formula; space group; case; theory; mean atomic volume [Å3/atom]; measured
FeO₇SbY₂; #74; -; PBE+U; 12.5; -
N₂NbTi; #123; +1% biaxial strain in the (100) plane; rev-vdW-DF2; 10.4; -
Br₂ClCsPb; #123; -2% biaxial strain in the (110) plane; AM05; 38.6; -
GePd₂; #194; at 2.5 GPa; PBEsol; 14.4; -
LuYAl2O6; P4/mmm; -; AM05; 9.9; -
Ge₂HfO₈Zr; #82; at 10 GPa; PET-OMat-S (machine-learned potential); 10.2; -
Co2C; Pnnm; +2.4% biaxial strain in the (001) plane; PET-OMAD-S (machine-learned potential); 9.0; unstrained Co2C (Pnnm): volume 9.38 Å³/atom (diffraction)
C₂SiTi; #186; -; PBE; 11.8; -
GeNiPd₃Si₃; #6; -; PBEsol; 14.2; -
AsGa₃N₄; #156; -; rSCAN; 12.5; -
Ga₃S₂Se; #12; -; PET-MAD-S 1.6+D3(BJ) (machine-learned potential); 22.4; -
Zr5Sn3; P63/mcm; -; PET-OMat-S (machine-learned potential); 22.9; -
MoReS4; P-6m2; -; PBE+D3(BJ); 17.0; -
ordered Sc₀.₇₅In₀.₂₅N; #65; -; PET-MAD-S 1.6+D3(BJ) (machine-learned potential); 11.5; -
Ir₄Si₄Ta₂TiZr; #6; -2% biaxial strain in the (001) plane; PET-OMAD-S (machine-learned potential); 14.4; -
As₂In₃Sb; #8; Cm order with 44% unlike pairs; PBEsol; 30.3; -
RuCuAl; F-43m; -1.5% biaxial strain in the (111) plane; RPBE; 15.4; -
AlAsInP; #160; -; LDA; 23.6; -
NbO₆Sr₂Ti; #123; -1.6% uniaxial strain along [001]; MACE-MPA-0 (machine-learned potential); 12.9; -
litharge (OPb); -; -; LDA; 18.9; volume 19.67 Å³/atom (182 K, diffraction)
ordered Ge₀.₅Si₀.₅C; #160; -; PET-OMAD-S (machine-learned potential); 11.1; -
AlAs₂Ga₃N₂; #8; -; PBEsol; 16.6; -
ordered InAs₀.₅P₀.₅; #115; -; PBEsol; 26.6; -
SiWO5; I4mm; at 8 GPa; PET-OMAD-S (machine-learned potential); 14.1; -
ordered Al₀.₅In₀.₅N; #123; -; PBEsol; 10.7; -
ordered FeS₀.₂₅Te₀.₇₅; #38; -; LDA; 19.4; -
Ba2TiSnO6; P4/mmm; -; rigid-ion Morse (force field); 13.4; -
Nb4Pd3P8; P-4m2; -; PET-OMat-S (machine-learned potential); 15.5; -
BiCuS₄Zn; #82; at 0.5 GPa; PBE; 23.0; -
Ta3Te4; C2/m; -; PET-OMat-S (machine-learned potential); 24.1; -
ordered In₀.₅Ga₀.₅N; #156; -; LDA; 13.2; -
AlIn₅N₄P₂; #8; +2.4% uniaxial strain along [100]; MACE-MPA-0+D3(BJ) (machine-learned potential); 17.3; -